| compound | space group | system | theory | remark | cell volume per atom [Å3/atom] | experiment |
|---|---|---|---|---|---|---|
| tetragonal Nb₅Ni₂ | I4/mmm | - | MACE-MPA-0 (machine-learned potential) | - | 16 | - |
| orthorhombic Ti₂Nb₂CoAl₇ | Imm2 | - | PBEsol | - | 15 | - |
| tetragonal V₄Fe₅Ge | P4/mmm | - | r²SCAN | doubtful | 13 | - |
| monoclinic NbO₂ (niobium dioxide) | C2/m | - | LDA | - | 13 | NbO2 (I41/a): volume = 11.72 Å³/atom (diffraction) |
| tetragonal VZnHgGa | I4/mmm | - | PBEsol | - | 15 | - |
| SrCaIr2O6 | C2/m | - | HSE06 | - | 12 | - |
| hexagonal K₂Au | P6/mmm | - | PET-OMAD-S (machine-learned potential) | - | 32 | - |
| monoclinic Li₂Ge₂Te₃ | C2/m | - | MS2 | - | 28 | - |
| YLuCu2In4 | Amm2 | - | r²SCAN | - | 21 | - |
| rhombohedral LaLuAl₂O₆ | R32 | - | r²SCAN | - | 10 | - |
| orthorhombic Ba₃SiBr₂ | Immm | - | PBEsol | - | 37 | - |
| monoclinic CaGa₄O₇ | C2/c | uniaxially strained by +0.8% along [100] | PBEsol | - | 14 | unstrained CaGa4O7 (C2/c): volume = 13.36 Å³/atom (diffraction) |
| orthorhombic MgFePdPt | Pmmm | - | PET-OMat-S (machine-learned potential) | - | 15 | - |
| rhombohedral TiMoSi₆C₈ | R3m | under an applied pressure of 10 GPa | PBEsol | - | 10 | - |
| hexagonal PtNi₃SiGe | P6̄m2 | - | rSCAN | - | 12 | - |
| triclinic Hf₂ZrSnS₈ | P1 | - | SevenNet-l3i5+D3(BJ) (machine-learned potential) | - | 22 | - |
| coesite (SiO2) | C2/c | -2% biaxial strain in the (100) plane | PBEsol | - | 11 | unstrained SiO2 (C2/c): volume = 11.38 Å³/atom (diffraction) |
| monoclinic Hf₄N₃ | C2/m | -1% equibiaxial strain in (001) | PET-OMAD-S (machine-learned potential) | - | 13 | - |
| trigonal Fe₉Al₂In | P3̄m1 | - | MACE-MPA-0 (machine-learned potential) | - | 13 | - |
| MgZnS2 | P1 | P1 order | HSE06 | - | 21 | - |
| Ti4VIn3 | I4/mmm | - | r²SCAN | - | 18 | - |
| tetragonal Ba₂CaSe₂F₂ | P4̄m2 | - | PBEsol | - | 26 | - |
| SrCaO4 | C2/m | - | PBEsol | - | 14 | - |
| tetragonal calcium titanium oxide | I4/mcm | -1.5% equibiaxial strain in (001) | PET-OMat-S (machine-learned potential) | - | 11 | unstrained CaTiO3 (I4/mcm): volume = 11.76 Å³/atom (298 K, diffraction) |
| trigonal RhCu₂Al₃ | P3̄m1 | - | HSE06 | - | 13 | - |
| cubic IrRh₇ | Fm3̄m | - | PBEsol | - | 14 | - |
| rhombohedral Hf₂V₃Os | R3̄m | - | WC | - | 16 | - |
| monoclinic Sc₄AsSb₂Bi | P2/m | - | r²SCAN | - | 25 | - |
| rhombohedral In₃Ga₄P₃Sb₄ | R3m | under an applied pressure of 8 GPa | r²SCAN | - | 25 | - |
| tetragonal V₅Ru₃ | P4/mmm | +1.5% equibiaxial strain in (001) | rVV10 | - | 14 | - |
| tetragonal YbPd₂Pt | P4/mmm | - | SCAN+rVV10 | - | 16 | - |
| monoclinic C₂H₅Cl | P2₁/c | under an applied pressure of 1 GPa | r2SCAN+D3(BJ) | - | 9 | C2H5Cl (P21/c) at ambient pressure: volume = 10.85 Å³/atom (100 K, diffraction) |